TaRu4 [I4/m] was studied in SOGGA11, where its volume per atom equals 14.6 Å³ per atom.
Within PBEsol, manganese tetraboride (MnB4) [Pnnm, no. 58] (uniaxial strain ∥ [001]: +1.5%) is found to have a volume per atom of 7.2 Å³ per atom. Experiment gives unstrained MnB4 (C2/m) a volume of 7.33 Å³/atom (diffraction).
Within r2SCAN, Mo2 O8 Ti1 V1 [Cmmm, no. 65] (remark: not the ground state) is found to have a volume per atom of 10.6 Å³ per atom.
C7H4I2O [P21, no. 4] was studied in r2SCAN+D3(BJ), where its volume per atom equals 14.9 Å³ per atom.